Simulation summary

1. SnSc2La2Si in I4mm, tetragonal, (001) biaxial strain, ε = +1%: PBEsol N(E) within ~0.2 eV of E_F 1.384 states/eV per atom, strain energy 1.720 meV/atom, ⟨σ_∥⟩ (tension positive) 1.054 GPa
2. VZrC2 in R-3m, rhombohedral: LDA (VWN) N(E) within ~0.2 eV of E_F 0.458 states/eV per atom, mean Fermi speed 3.908 10⁵ m/s
3. CuNiTi2 in P2_1/m, monoclinic, uniaxial [001] strain of -0.75%: LDA N(E) within ~0.2 eV of E_F 0.676 states/eV per atom, strain energy 0.406 meV/atom, σ (uniaxial, tension positive) -1.388 GPa
4. Cu3Ni2 in C2/m, monoclinic, uniaxial [100] strain of -3%: PBEsol (remark: doubtful: the average over energy may be far from the value at the Fermi level itself, and can even change the other way) N(E) within ~0.2 eV of E_F 0.798 states/eV per atom
5. Co6TiMgC2 in P4/mmm, tetragonal, +2% [100] uniaxial strain, lateral dimensions fixed: r2SCAN (remark: doubtful: the average over energy may be far from the value at the Fermi level itself, and can even change the other way) N(E) within ~0.2 eV of E_F 0.451 states/eV per atom
6. TiNbS3Se in P3m1: LDA N(E) within ~0.2 eV of E_F 0.517 states/eV per atom
7. Cu5Pt in C2/m, monoclinic, uniaxial [001] strain of +0.5%: WC N(E) within ~0.2 eV of E_F 0.310 states/eV per atom, strain energy 0.161 meV/atom, σ (uniaxial, tension positive) 0.868 GPa
8. SnWTe4 in P3m1, trigonal: LDA N(E) within ~0.2 eV of E_F 0.592 states/eV per atom
9. Ga2Li3 in R-3m, rhombohedral: vdW-DF-C09 N(E) within ~0.2 eV of E_F 0.189 states/eV per atom
10. Ti3VSi4 in Pm, monoclinic, cell parameters taken from HfTi3Si4: WC N(E) within ~0.2 eV of E_F 0.593 states/eV per atom
11. ordered Hf0.25Ti0.75Si in Pmmm, orthorhombic, +6.75% shear deformation between [001] and [100]: PW91 N(E) within ~0.2 eV of E_F 0.553 states/eV per atom
12. ReSnSe4 in P-6m2, hexagonal, cell parameters taken from SnReS4: rev-vdW-DF2 N(E) within ~0.2 eV of E_F 0.687 states/eV per atom
13. TiNbO4 in Cmmm, +1% biaxial strain in the (001) plane: PBEsol N(E) within ~0.2 eV of E_F 0.531 states/eV per atom, strain energy 2.365 meV/atom, ⟨σ_∥⟩ (tension positive) 3.644 GPa
14. NbTaCN in P-6m2, hexagonal, (0001) biaxial strain, ε = -1%: PBE N(E) within ~0.2 eV of E_F 0.474 states/eV per atom
15. Pb3Sr in Pm-3m, cubic, (001) biaxial strain, ε = -3%: LDA (remark: doubtful) N(E) within ~0.2 eV of E_F 0.446 states/eV per atom, mean Fermi speed 5.068 10⁵ m/s
16. h-Al2Ti, uniaxial [001] strain of +0.75%: PBEsol N(E) within ~0.2 eV of E_F 0.438 states/eV per atom, strain energy 0.417 meV/atom, σ (uniaxial, tension positive) 1.191 GPa
17. GaCd4Ni5 in P4/m, tetragonal: PBEsol N(E) within ~0.2 eV of E_F 0.591 states/eV per atom
18. Zn4Mn3Fe in P4/mmm, tetragonal, (001) biaxial strain, ε = +3%: PBE N(E) within ~0.2 eV of E_F 0.595 states/eV per atom, spin polarisation of the electronic states near the Fermi level -40.61 %, maximum atom-resolved spin moment 2.900 Bohr magnetons
19. γ-FeTiH2 in Cmmm, orthorhombic: rSCAN (remark: doubtful) N(E) within ~0.2 eV of E_F 0.622 states/eV per atom
20. TaP in P-6m2, hexagonal: PBEsol N(E) within ~0.2 eV of E_F 0.145 states/eV per atom
21. CrMnSeTe in P3m1: PBEsol (remark: doubtful: the run may have ended in a false, metastable or unconverged electronic or spin state) N(E) within ~0.2 eV of E_F 1.133 states/eV per atom, mean Fermi speed 1.935 10⁵ m/s
22. TaSbS5 in I4mm, tetragonal: PBEsol N(E) within ~0.2 eV of E_F 0.432 states/eV per atom
23. InGaSbBi in R3m, rhombohedral, (10-10) biaxial strain, ε = +3%: PW91 N(E) within ~0.2 eV of E_F 0.119 states/eV per atom
24. FeBiTe3 in Pm-3m, cubic: PBE N(E) within ~0.2 eV of E_F 1.017 states/eV per atom, spin polarisation of the electronic states near the Fermi level -30.81 %, maximum atom-resolved spin moment 2.303 Bohr magnetons
25. hcp Ag in P6_3/mmc, hexagonal, under biaxial strain of +2.4% in the (10-10) plane, other dimensions fixed: WC N(E) within ~0.2 eV of E_F 0.292 states/eV per atom, mean Fermi speed 13.08 10⁵ m/s
26. C15 V2Zr in Fd-3m, cubic, under biaxial strain of +2.4% in the (001) plane, other dimensions fixed: r2SCAN N(E) within ~0.2 eV of E_F 2.357 states/eV per atom, strain energy 16.73 meV/atom, ⟨σ_∥⟩ (tension positive) 6.019 GPa
27. Ca2N in R-3m, rhombohedral: PBE+D3(BJ) N(E) within ~0.2 eV of E_F 0.312 states/eV per atom, mean Fermi speed 4.446 10⁵ m/s
28. NaCl-type ScC: PBEsol N(E) within ~0.2 eV of E_F 0.680 states/eV per atom, mean Fermi speed 5.822 10⁵ m/s, G_Hill 78.72 GPa, Hill-averaged Young's modulus 203.5 GPa, second-order elastic constant C11 330.9 GPa, second-order elastic constant C12 80.06 GPa
29. bcc K: PBE N(E) within ~0.2 eV of E_F 0.738 states/eV per atom, mean Fermi speed 8.365 10⁵ m/s, G_Hill 1.29 GPa, Hill-averaged Young's modulus 3.47 GPa, second-order elastic constant C44 2.84 GPa; vs lab value: shear modulus = 0.9 GPa (Voigt-Reuss-Hill average of measured elastic constants), Young's modulus = 3.53 GPa (bcc), C44 = 1.9 GPa (bcc, 298 K)
30. D019 SnTi3 in P6_3/mmc, hexagonal, under an applied pressure of 6 GPa: WC N(E) within ~0.2 eV of E_F 0.984 states/eV per atom
31. PdCoGeSi in Pm: PBE N(E) within ~0.2 eV of E_F 0.320 states/eV per atom
32. AgCd in Fd-3m: LDA N(E) within ~0.2 eV of E_F 0.242 states/eV per atom, mean Fermi speed 15.06 10⁵ m/s